Simulation summary

- In2HfO5 (Pnma): the study of doping limits (r2SCAN, against HSE06's band edges) n-type dopability limit below the conduction-band minimum (CBM) -0.51 eV, p-type pinning energy relative to the VBM 2.17 eV
- AlCuO<sub>2</sub>(111) slab (P4<sub>1</sub>2<sub>1</sub>2): r2SCAN (remark: perhaps lowered by a distortion) surface formation energy 1.2 J/m^2
- CdMgSi<sub>2</sub>P<sub>4</sub>(210) slab (Pc): r2SCAN+rVV10 surface formation energy 0.9 J/m^2
- ScGeSe<sub>3</sub> (R-3): r2SCAN+rVV10 net spin moment 0.0 μ_B/atom
- Ba2CdHfO5 (Pmma): r2SCAN G 52 GPa, modulus of elasticity 137 GPa
- Sc3Ti13C14 (Pm-3m): r2SCAN G 153 GPa, modulus of elasticity 372 GPa
- Al<sub>6</sub>CoNb<sub>14</sub>C<sub>7</sub> (P6<sub>3</sub>/m), no spin: r2SCAN density 6.58 g/cm3, cohesive energy E<sub>c</sub> 6.57 eV atom⁻¹, total DOS at the Fermi energy 0.484 per eV per atom
- WNaO<sub>3</sub>(100) slab (Im-3): r2SCAN surface formation energy 1.2 J/m^2
- SiNF (R3m): r2SCAN+rVV10 net spin moment 0.0 μ_B/atom
- KVO2(OH)2 (P212121), start: r²SCAN: GW (G0W0@r2SCAN) calculated energy band gap 6.8 eV
- GaRhO3 (R-3): r2SCAN bulk modulus B<sub>0</sub> 236 GPa
- Ga(OH)2F (P21/c): r2SCAN self-trapped hole (STH) binding energy 1.34 eV, ε<sub>STH</sub> − ε<sub>VBM</sub> 3.90 eV
- NbOCl<sub>2</sub> (C2): r2SCAN+D4 ΔE<sub>f</sub> -2.1 eV atom⁻¹; vs expt.: formation enthalpy = -185.1 kcal/mol (298 K)
- Ga<sub>3</sub>Cl<sub>7</sub> (Pna2<sub>1</sub>): r2SCAN+rVV10 net spin moment 0.0 μ_B/atom
- KSbTe<sub>2</sub> (R-3m): r2SCAN density 4.82 g/cm3, energy above the convex hull of competing phases -5 meV per atom, cohesive energy E<sub>c</sub> 2.60 eV atom⁻¹
- YGa3 (P63/mmc): r2SCAN atomic volume 19 Å3/atom
- BaGeC2 (Cmcm), dilute O solute: r2SCAN C-site substitutional solution enthalpy of O 2.40 eV, enthalpy of solution of O substituting for C at the solubility limit 6.76 eV, volume change per O atom substituting for C -1.2 Å^3
- La<sub>5</sub>Se<sub>7</sub> (C2/m): r2SCAN ΔE<sub>f</sub> -2.3 eV atom⁻¹
- Ba2SrIrO6 (C2/m): HSE06, on the structure from r2SCAN high-frequency dielectric constant 4.73
- ScH<sub>2</sub>I (Pcca): r2SCAN density 3.66 g/cm3, energy above the convex hull of competing phases 36 meV per atom, cohesive energy E<sub>c</sub> 3.34 eV atom⁻¹
- SrNd2O4 (Pnma): HSE06 (remark: 4f levels left out) calculated energy band gap 4.8 eV
- SnMg<sub>2</sub>GeP<sub>4</sub> (I-4): HSE06 net spin moment 0.0 μ_B/atom
- Ni12Zn4N3 (Im-3m): r2SCAN atomic volume 10 Å3/atom
- RuEu<sub>2</sub>H<sub>6</sub> (Fm-3m): the Hubbard-I limit (on PBEsol, with multiplets scaled to measurement) valence of the f ion in the Hubbard-I limit 2
- Sn<sub>5</sub>HgAu<sub>2</sub>Ni<sub>12</sub> (Fmm2): r2SCAN+rVV10 net spin moment 0.0 μ_B/atom
- Ta<sub>2</sub>SrO<sub>6</sub> (R32): HSE06 atomic volume 14 Å3/atom; vs expt.: Ta2SrO6 (Pnma): volume = 13.12 Å³/atom (diffraction)
- Al<sub>2</sub>Cu<sub>2</sub>Ru (I4/mmm): r2SCAN G 95 GPa, modulus of elasticity 242 GPa
- TaTi<sub>3</sub>FeO<sub>10</sub> (C2/m), ion: O, by: vacancy, directions: 1: a search for hops corrected in HSE06 (with a learned potential, which alone relaxed some or all structures) (remark: here with no correction for the supercell's size) activation energy for oxygen migration by the vacancy mechanism along the most favourable path, calculated with HSE06 0.38 eV
- PbNb<sub>8</sub>Ta<sub>8</sub>Se<sub>7</sub> (P4mm): r2SCAN+rVV10 density 10.69 g/cm3, energy above the convex hull of competing phases 13 meV per atom, cohesive energy E<sub>c</sub> 6.49 eV atom⁻¹, total DOS at the Fermi energy 0.38 per eV per atom
- ZnCuNi<sub>2</sub> (Pmma): r2SCAN G 69 GPa, modulus of elasticity 184 GPa
- RbNa2Li9Si12O30 (C2/m): r2SCAN+rVV10 density 2.51 g/cm3, cohesive energy E<sub>c</sub> 5.79 eV atom⁻¹
- Pd<sub>2</sub>SrAs<sub>2</sub> (I4/mmm): PBEsol atomic volume 19 Å3/atom